Calculated properties

[GGA-PBEsol] trigonal CdMgSTe (P3m1): lowest optical phonon at the zone centre (negative if imaginary) = 38.01 cm⁻¹, mean lattice thermal conductivity at 300 K = 6.505 W/(m K), lattice thermal conductivity across the c axis at 300 K = 6.740 W/(m K), lattice thermal conductivity along the c axis at 300 K = 6.035 W/(m K), mean lattice thermal conductivity at 300 K with a single isotope of each element = 6.703 W/(m K)
[PET-OMAD-S (machine-learned potential)] FeSi-type GaPd: volume = 14.5 Å³ per atom; vs measured: volume = 14.68 Å³/atom (295 K, diffraction)
[rVV10] CIN (R3m), at 4 GPa: calculated band gap = 3.62 eV
[r²SCAN] Na2YAuI5Br (P1) (remark: doubtful): electron effective mass = 1.23 electron masses
[GGA-PBEsol] tetragonal InMgCa (P4/nmm), external pressure of 1 GPa: density of states within about 0.2 eV of the Fermi level = 0.430 states/eV per atom
[GGA-PBEsol] monoclinic InBi2SbSe6 (Pm): transverse speed of sound in a polycrystal = 1.423 km/s, elastic Debye temperature = 155.0 K
[r2SCAN+SOC] tetragonal Ga2Se2Te (I41md), uniaxial strain ε = -1% along [001]: energy relative to the unstrained cell = 0.376 meV/atom, uniaxial stress, positive in tension = -0.409 GPa
[r²SCAN] trigonal Ga2In2As3Sb (P3m1), uniaxially strained by +1.6% along [1-100], zero transverse strain (remark: without LO-TO splitting): highest zone-center phonon = 248 cm⁻¹